Computed values

* Bi8Se3S (P3m1): PET-OMAD-S (machine-learned potential) average volume per atom 29.7 A^3/atom
* SnSiO4 (Cmmm), -3% biaxial strain in the (001) plane: SCAN average volume per atom 9.5 A^3/atom
* rhombohedral ordered Cd₀.₅Zn₀.₅SnO₃ (R3), -1.5% [112̄0] uniaxial strain: DFT-PBEsol average volume per atom 12.1 A^3/atom
* hexagonal cadmium antimonide (CdSb) (P6₃mc): DFT-PBE average volume per atom 33.1 A^3/atom [expt.: CdSb (Pbca): volume 28.46 Å³/atom (diffraction)]
* TaWS2Se2 (P3m1): r2SCAN+D3(BJ) average volume per atom 20.0 A^3/atom
* hcp magnesium: DFT-PBEsol average volume per atom 22.5 A^3/atom [expt.: volume 23.24 Å³/atom (diffraction)]
* rhombohedral ordered CuCl₀.₅I₀.₅ (R3̄m): DFT-PBEsol average volume per atom 19.3 A^3/atom
* trigonal HgHfNSb (P3m1): PET-MAD-S 1.6 (machine-learned potential) average volume per atom 24.7 A^3/atom
* CuPt-ordered InP₀.₅As₀.₅: DFT-PBEsol average volume per atom 26.6 A^3/atom
* orthorhombic CaHf₂O₅ (Cmcm), +0.75% isotropic strain within the (001) plane: MACE-MPA-0 (machine-learned potential) average volume per atom 15.0 A^3/atom
* tetragonal In₆P₃As₂Sb (P4̄m2), pressurized to 4 GPa: PET-OMAD-S (machine-learned potential) average volume per atom 26.1 A^3/atom
* monoclinic Sr₂TeSeO₆ (Pm): SevenNet-l3i5 (machine-learned potential) average volume per atom 16.6 A^3/atom
* orthorhombic SnSi₂O₆ (C222), pressurized to 12 GPa: DFT-PBE average volume per atom 11.9 A^3/atom
* silicon-XII: spline MEAM (force field) (remark: doubtful: this method may have relaxed the cell to another structure than the given one) average volume per atom 17.2 A^3/atom [expt.: Si (Fd-3m): volume 20.02 Å³/atom (diffraction)]
* cubic Ni₄TiSiO₈ (F4̄3m): MACE-MPA-0 (machine-learned potential) average volume per atom 10.1 A^3/atom
* tetragonal Na₄AuTl₃ (P4̄m2): PET-OMAD-S (machine-learned potential) average volume per atom 23.8 A^3/atom
* cubic MgTi₂O₄, pressurized to 2.5 GPa: SCAN average volume per atom 10.6 A^3/atom
* rhombohedral Bi₃Sb (R3m), +1% isotropic strain within the (0001) plane: PBEsol+D3(BJ) average volume per atom 32.5 A^3/atom
* trigonal Al₂B₂N₃Sb (P3m1), pressurized to 5 GPa: DFT-PBEsol average volume per atom 10.8 A^3/atom
* rhombohedral InBPSb (R3m), pressurized to 6 GPa: PBE+D3(BJ) average volume per atom 20.4 A^3/atom
* cubic perovskite potassium tantalate, -4.5% [111] uniaxial strain: DFT-PBE average volume per atom 12.8 A^3/atom [expt.: unstrained KTaO3 (Pm-3m): volume 12.69 Å³/atom (298 K, diffraction)]
* cubic YAu₃ (Pm3̄m): DFT (LDA) average volume per atom 19.1 A^3/atom
* trigonal ordered AlP₀.₅Sb₀.₅ (P3m1), -0.5% [112̄0] uniaxial strain: DFT-r2SCAN average volume per atom 24.7 A^3/atom
* Nb3AsP2 (Cc): optB88-vdW average volume per atom 16.9 A^3/atom